Computed values

| formula | space group | case | functional | remark | volume [Å³/atom] | expt. |
|---|---|---|---|---|---|---|
| PtIn2GeO6 | R3 | +1.2% uniaxial strain along [0001] | DFT (r2SCAN) | - | 11.9 | - |
| BiGaSeO<sub>6</sub> | P312, trigonal | - | SCAN+rVV10 | - | 12.0 | - |
| ordered Ba<sub>2.5</sub>Sr<sub>0.5</sub>Ti<sub>2</sub>O<sub>7</sub> | Amm2, orthorhombic | ε_[001] = +1%, uniaxial | rigid-ion Morse (force field) | - | 14.1 | - |
| La<sub>2</sub>Ir<sub>3</sub>GaSi<sub>4</sub> | P-4m2, tetragonal | at 1.5 gigapascals | BEEF-vdW | - | 18.1 | - |
| cobalt metagermanate | Cmcm, orthorhombic | - | DFT-PBEsol | not the ground state | 9.4 | CoGeO3 (C2/c): volume 11.11 Å³/atom (diffraction) |
| Pb<sub>7</sub>S<sub>3</sub>Se<sub>3</sub>Te | R3m, rhombohedral | - | DFT-PBEsol | - | 27.9 | - |
| Ga<sub>3</sub>Al<sub>3</sub>As<sub>4</sub>Sb<sub>2</sub> | P3m1, trigonal | - | DFT (r2SCAN) | - | 25.0 | - |
| Ba<sub>4</sub>Pd<sub>4</sub>Li<sub>3</sub>CuZn<sub>4</sub> | R3m, rhombohedral | - | hybrid DFT (HSE06) | - | 24.7 | - |
| CrIn<sub>2</sub>TeO<sub>8</sub> | Cmmm | - | DFT-PBEsol | - | 11.8 | - |
| M'-lutetium tantalate | P2/c, monoclinic | (010) biaxial strain, ε = -0.75% | DFT (r2SCAN) | - | 11.9 | unstrained LuTaO4 (P2/c): volume 11.92 Å³/atom (diffraction) |
| Mn2FeGa | P4/mmm | - | MS-B86bl | - | 12.3 | - |
| Ag<sub>5</sub>SbO<sub>4</sub>Se | P4/nmm, tetragonal | - | mBEEF | - | 18.2 | - |
| AsTe | Fm-3m, cubic | ε_[001] = +1%, uniaxial | DFT (LDA) | - | 25.6 | - |
| Ni2In-type MnFeGe | P63/mmc | - | MACE-MPA-0 (machine-learned potential) | - | 12.5 | - |
| ordered In<sub>0.2</sub>Al<sub>0.8</sub>Sb<sub>0.8</sub>As<sub>0.2</sub> | I-4, tetragonal | - | DFT (r2SCAN) | - | 29.0 | - |
| MoWO6 | P4mm | - | PET-OMAD-S (machine-learned potential) | - | 13.9 | - |
| ordered HfZrMo<sub>0.75</sub>W<sub>0.25</sub>Ir | P-43m, cubic | (001) biaxial strain, ε = +1.5% | PET-MAD-S 1.6 (machine-learned potential) | - | 18.2 | - |
| Ru<sub>2</sub>Al<sub>2</sub>Co | R3m, rhombohedral | - | MACE-MPA-0 (machine-learned potential) | - | 13.7 | - |
| Au<sub>2</sub>In<sub>2</sub>Sb | P-3m1, trigonal | - | PET-OMAD-S (machine-learned potential) | - | 23.4 | - |
| Be<sub>2</sub>BO<sub>3</sub>H | R-3c, rhombohedral | - | DFT (r2SCAN) | - | 9.5 | - |
| Heusler TaCo<sub>2</sub>Al | - | (110) biaxial strain, ε = +2% | EAM (force field) | - | 14.0 | - |
| Co5Ni7 | C2/m | - | DFT-PBEsol | - | 10.4 | - |
| C<sub>4</sub>H<sub>4</sub>N<sub>6</sub>S<sub>2</sub> | C2/c, monoclinic | at 4 gigapascals | HSE06+D3(BJ) | - | 9.7 | C4H4N6S2 (C2/c) at ambient pressure: volume 11.82 Å³/atom (293 K, diffraction) |
| In<sub>4</sub>Sn<sub>4</sub>Bi<sub>3</sub>Sb | P-43m, cubic | - | DFT-PBEsol | - | 32.3 | - |
| Tl3Na6SbAs2O12 | I222 | - | SevenNet-0 (machine-learned potential) | - | 17.0 | - |
| Ti4Al2CN | P-31m | at 10 GPa | DFT (r2SCAN) | - | 12.7 | - |
| Hf<sub>6</sub>WSi | Pm-3, cubic | - | DFT (r2SCAN) | - | 19.8 | - |
| Co<sub>5</sub>Al | P-62m, hexagonal | - | SOGGA11 | - | 11.7 | - |
| CaAuZn2Ga | I4mm | - | PET-OMat-S (machine-learned potential) | - | 20.2 | - |
| Gd2Zn2In | P4/mbm | - | DFT-PBEsol | - | 22.3 | - |
| Rh2O3(II)-type ferric oxide | Pbcn, orthorhombic | (100) biaxial strain, ε = -2.25% | DFT (r2SCAN) | - | 9.8 | unstrained Fe2O3 (R-3c): volume 10.09 Å³/atom (diffraction) |
| Hg<sub>2</sub>Pb<sub>3</sub>SnS<sub>6</sub> | P3m1, trigonal | - | r²SCANh | - | 24.1 | - |